PBE run on ordered SnS0.8Se0.2 [Immm] finished: volume = 26 Å³ per atom
LDA run on Hf2SnS3Se3, two-dimensional (2D) nanosheet (remark: doubtful) finished: EA = 5.6 eV
PBEsol run on Li2H2SeO5 [P21], -0.8% uniaxial strain along [001] finished: strain energy = 0.152 meV/atom, σ (uniaxial, tension positive) = -0.297 GPa
PBEsol run on ordered CuGa0.5Al0.5Te2 [I-4], +1% biaxial strain in the (001) plane finished: strain energy = 1.126 meV/atom, average in-plane normal stress (+ tensile, − compressive) = 0.695 GPa
PBE run on Sr2TiVO6 [P4/mmm], +0.8% biaxial strain in the (100) plane finished: volume = 12 Å³ per atom
PBE run on BaAg3Ga4 [P4/mmm], on the lattice of BaCu3Ga4 finished: ⟨dNN⟩ = 2.673 Å, average Ag-site bond length (first coordination sphere) = 2.588 Å
PBE run on HfZr2O6 [Immm], at 4 GPa finished: theoretical smallest direct gap = 3.810 eV
PBEsol run on TaW3C2N2 [Pmm2] finished: d_max from N to its first coordination shell = 2.221 Å
PBEsol run on ordered Ga0.5Al0.5P [P-4m2], -1.2% biaxial strain in the (110) plane finished: strain energy = 2.570 meV/atom, average in-plane normal stress (+ tensile, − compressive) = -1.656 GPa
SevenNet-0 (machine-learned potential) run on MnPtNi2 [Pmm2] finished: bulk modulus K = 145 GPa
AM05 run on MgSnN2 [R-3m] finished: volume = 15 Å³ per atom
PBEsol run on ScAu2 [P6/mmm], at 3 GPa finished: a = 4.584 Å, c-axis lattice parameter = 2.963 Å, density ρ = 13.52 g/cm3, ⟨dNN⟩ = 2.752 Å, mean distance d_avg of the 14 nearest atoms from the Sc site = 3.023 Å
PBEsol run on Ag3Cu3Sn2 [Pmm2] finished: a = 4.490 Å, b-axis length = 5.801 Å, c-axis lattice parameter = 4.957 Å, density ρ = 9.667 g/cm3, ⟨dNN⟩ = 2.732 Å, shortest bond length from Ag to its first coordination sphere = 2.720 Å
PBEsol run on AgYS2 [R-3m] finished: density ρ = 5.330 g/cm3, ⟨dNN⟩ = 2.729 Å, a = 3.977 Å, c-axis lattice parameter = 17.80 Å, mean distance d_avg of the 6 nearest atoms from the Ag site = 2.743 Å
r2SCAN run on HfTaN2 [P-6m2] finished: wavenumber of the lowest-lying optical phonon at the Brillouin zone centre (negative if imaginary) = 110.8 cm⁻¹
PET-OMat-S (machine-learned potential) run on ordered Sn0.5Ge0.25Si0.25O2 [I-4], -0.75% biaxial strain in the (100) plane finished: volume = 10 Å³ per atom
PBEsol run on Ba2TiSnO6 [Fm-3m], at 4 GPa finished: wavenumber of the lowest-lying optical phonon at the Brillouin zone centre (negative if imaginary) = 128.7 cm⁻¹
PET-OMAD-S+D3(BJ) (machine-learned potential) run on KMgScN2 [P-4m2], +1.6% uniaxial strain along [001] finished: volume = 18 Å³ per atom
HSE03 run on rutile-type cobalt difluoride, -1.6% biaxial strain in the (001) plane finished: net magnetization = 1.0 Bohr magnetons per atom
PBE run on rhombohedral barium titanium oxide finished: static dielectric constant = 31 [experiment: static permittivity = 500 (trigonal, 173 to 203 K, approximate, below 1e8 Hz)]
PBEsol run on scandium aluminate (ScAlO3) [R32] finished: volume = 10 Å³ per atom [experiment: ScAlO3 (Pnma): volume = 9.30 Å³/atom (293 K, diffraction)]
PBEsol run on Mg6ZnS7 [R-3m], +2% uniaxial strain along [0001] finished: reciprocal of the direction-averaged inverse hole effective mass = 0.956 m0, strain energy = 2.782 meV/atom, σ (uniaxial, tension positive) = 2.682 GPa
PBE run on rock-salt ZrN [Fm-3m], -1.6% uniaxial strain along [001] (remark: without LO-TO splitting) finished: highest phonon wavenumber at q = 0 (without LO–TO splitting) = 519 cm⁻¹
PBEsol run on Cs4CdNi3F12 [R-3m] finished: formation energy per atom = -2.2 eV per atom